DFT results

DFT (LDA) predicts that Ag2 Cd1 Ge1 S2 Se2 in Fmm2 has a volume of 23.3 Å³/atom. PET-OMat-S (machine-learned potential) gives Hg1 Mg1 Te4 Zn2 in R3m a volume of 32.6 Å³/atom. r²SCAN+SOC gives Pb4Se3Te in Cmmm a volume of 30.6 Å³/atom. MS-B86bl predicts that Al1 In3 N3 Sb1 in Cm has a volume of 18.0 Å³/atom. r²SCAN+D3(BJ) gives Au1 Cu1 K2 S2 in C2/m a volume of 27.7 Å³/atom. DFT (r2SCAN) predicts that Cs1 I3 Zn1 in Cmc21 (at 1.5 GPa) has a volume of 39.6 Å³/atom. DFT-PBEsol gives As1 Cu1 La2 S5 in Ima2 a volume of 20.1 Å³/atom. MACE-MPA-0 (machine-learned potential) predicts that Ga1 In2 N4 Sc1 in Cm (-1% biaxial strain in the (100) plane) has a volume of 11.7 Å³/atom. DFT (r2SCAN) predicts that Mg2Be4SeS5 in P1 has a volume of 17.4 Å³/atom. hybrid DFT (HSE06) gives Al2 C3 Ga1 Zr6 in C2/m (-3% biaxial strain in the (001) plane) a volume of 16.3 Å³/atom. mBEEF gives YSeF in P4/nmm a volume of 18.0 Å³/atom. Experimentally, YSeF (Pnma) has a volume of 21.28 Å³/atom (diffraction). MACE-MPA-0 (machine-learned potential) gives NaAlPH in P63mc (at 5 GPa) a volume of 15.4 Å³/atom. DFT-PBEsol gives BiTeS in C2/m (+1.2% uniaxial strain along [010]) a volume of 30.3 Å³/atom. HISS gives Ga3 Ru2 in I4/mmm (+0.75% uniaxial strain along [100]) a volume of 13.5 Å³/atom. PET-MAD-S 1.6 (machine-learned potential) gives C4 Si3 Ti1 in R3m (at 16 GPa) a volume of 10.3 Å³/atom. PET-MAD-S 1.6 (machine-learned potential) predicts that Nb1 V5 in P-3m1 has a volume of 14.3 Å³/atom. PBEsol+D3 predicts that cubic perovskite CsCdCl3 (+4.5% biaxial strain in the (001) plane) has a volume of 29.5 Å³/atom. Experiment gives unstrained CsCdCl3 (Pm-3m) a volume of 28.12 Å³/atom (diffraction). PET-OMAD-S (machine-learned potential) predicts that ordered Rb0.75K0.25I2 in Cm has a volume of 48.3 Å³/atom. DFT (r2SCAN) gives Ga1 In1 O4 Zn1 in R3m (-0.75% uniaxial strain along [1-100]) a volume of 11.6 Å³/atom. DFT (r2SCAN) predicts that YNi3Zn2 in P6/mmm has a volume of 14.4 Å³/atom. DFT (r2SCAN) gives Cd1 O3 Sr2 in P-3m1 a volume of 15.7 Å³/atom. hybrid DFT (HSE06) predicts that Cl3 Cs2 I1 Mg1 in Immm has a volume of 36.6 Å³/atom. DFT-PBEsol gives Ti4WCu3 in P4/mmm a volume of 14.5 Å³/atom. hybrid DFT (HSE06) predicts that Cd1 Pb4 S1 Te4 in R-3m (+1% uniaxial strain along [1-100]) has a volume of 31.6 Å³/atom.